First-principles data

compound, symmetry, system, functional, remark, result, lab value
tetragonal MgCr2O4, I41/amd, -, PBEsol0, -, net magnetic moment μ 0.0 μB/atom, -
C49 ZrSi2, -, +3.6% biaxial strain in the (001) plane, PET-OMAD-S (machine-learned potential), -, volume 17 Å³ per atom, unstrained ZrSi2 (Cmcm): volume = 16.79 Å³/atom (diffraction)
cubic BaSrHfTiO6, F-43m, "-2.4% biaxial strain in the (001) plane, other dimensions held", PET-MAD-S 1.6 (machine-learned potential), -, E(ε) − E(0) 21.43 meV atom⁻¹; mean biaxial stress (tension positive) -11.51 GPa, -
monoclinic BaSrTi2O6, Cm, -, MACE-MPA-0 (machine-learned potential), -, volume 13 Å³ per atom, -
AlB2-type YB2, -, -, PBE+rVV10L, without LO-TO splitting, highest-frequency Γ mode without LO–TO splitting 609 cm^-1, -
hexagonal Fe7Ni, P-6m2, -, MEAM (force field), -, volume 12 Å³ per atom, -
ZrPtS2Se2, -, sheet, r2SCAN, -, "calculated direct gap E_g,dir 1.290 eV", -
rhombohedral Rh4SiAs, R-3m, -, PET-OMat-S (machine-learned potential), -, polycrystalline shear modulus in the Voigt-Reuss-Hill approximation 64.10 GPa; aggregate Young's modulus Y (VRH) 173.0 GPa; stiffness matrix element C11 273.3 GPa; stiffness matrix element C12 134.2 GPa; stiffness matrix element C13 165.7 GPa; stiffness matrix element C33 243.8 GPa, -
Ti5Ge3, P63/mcm, -1% biaxial strain in the (11-20) plane, PBEsol, "doubtful: the average over energy may be far from the value at the Fermi level itself, and can even change the other way", average DOS within approximately ±0.4 eV of the Fermi level 0.713 states/eV per atom, -
GeSi2, P-3m1, -, GFN1-xTB (tight binding), -, electron effective mass 0.31 m0, -
tetragonal Au2ClI, P4mm, -, PBE+D3(BJ), without LO-TO splitting, highest-frequency Γ mode without LO–TO splitting 180 cm^-1, -
tetragonal HfZr2TiO8, I-42m, -3% uniaxial strain along [100], r2SCAN, -, electron effective mass 3.10 m0, -